- BaZnOTe (space group P63mc): HSEsol volume 25.1 Å³ per atom
- vacancy-ordered double perovskite Cs2HfBr6 (space group Fm-3m): HSEsol volume 35.8 Å³ per atom
- As1 F3 V2 (space group I4/mmm, tetragonal): r²SCAN+U volume 15.6 Å³ per atom
- K2NaInP2 (potassium sodium indium phosphide) (space group Ibam, orthorhombic): HSE volume 27.5 Å³ per atom [measured: volume = 27.34 Å³/atom (diffraction)]
- Bi2 I2 Lu1 O4 Tl1 (space group P4/mmm, tetragonal): r²SCAN+rVV10 volume 21.1 Å³ per atom
- Mn1 O6 Ta1 V1 Zn1 (space group R3, rhombohedral): r²SCAN volume 10.8 Å³ per atom
- RbLiFe2O4 (rubidium lithium iron oxide) (space group P-62c, hexagonal): r²SCAN volume 15.6 Å³ per atom
- LiBaAs (lithium barium arsenide) (space group P-6m2, hexagonal): r²SCAN volume 27.2 Å³ per atom
- Li2MoN2 (lithium molybdenum nitride) (space group R3m, rhombohedral): r²SCAN volume 9.1 Å³ per atom
- Sc2TiNi9 intermetallic (space group R-3m, rhombohedral): GGA-PBE volume 13.0 Å³ per atom
- USn3 (space group Pm-3m): GGA-PBE volume 25.0 Å³ per atom [measured: volume = 24.49 Å³/atom (diffraction)]
- Al1 B1 Li2 S4 (space group Pc, monoclinic): GGA-PBE volume 17.7 Å³ per atom
- TbPd4Au3 intermetallic (space group I4/mmm, tetragonal): r²SCAN volume 17.0 Å³ per atom
- CaGeN2 (space group I-42d): GGA-PBE volume 13.6 Å³ per atom
- LiYCu2As2 (lithium yttrium copper arsenide) (space group P-3m1, trigonal): r²SCAN volume 16.4 Å³ per atom
- BaAu2SnSe4 (barium gold tin selenide) (space group I222, orthorhombic): r²SCAN volume 29.8 Å³ per atom
- Bi2 Cl1 O4 Sc1 (space group P4/mmm, tetragonal), no spin: r²SCAN volume 15.8 Å³ per atom
- Ce2CoIn8 intermetallic (space group P4/mmm, tetragonal): r²SCAN volume 24.1 Å³ per atom [measured: volume = 23.98 Å³/atom (diffraction)]
- LuThRh intermetallic (space group Pnma, orthorhombic): r²SCAN volume 24.7 Å³ per atom
- ScPuS3 (scandium plutonium sulfide) (space group Pnma, orthorhombic): r²SCAN+rVV10 volume 21.6 Å³ per atom
- Al1 Li1 O4 Si1 (space group I-4, tetragonal): r²SCAN volume 11.4 Å³ per atom [measured: Al1 Li1 O4 Si1 (Pna21): volume = 11.54 Å³/atom (diffraction)]
- manganese(III) hydroxide (space group P2_12_12_1, orthorhombic): r²SCAN+U+rVV10 volume 7.5 Å³ per atom
- TlCu(CO3)(OH) (space group P6_3/m, hexagonal): r²SCAN+rVV10 volume 12.7 Å³ per atom
- Ag1 B1 Be2 Se4 (space group I-42m, tetragonal): HSEsol volume 17.7 Å³ per atom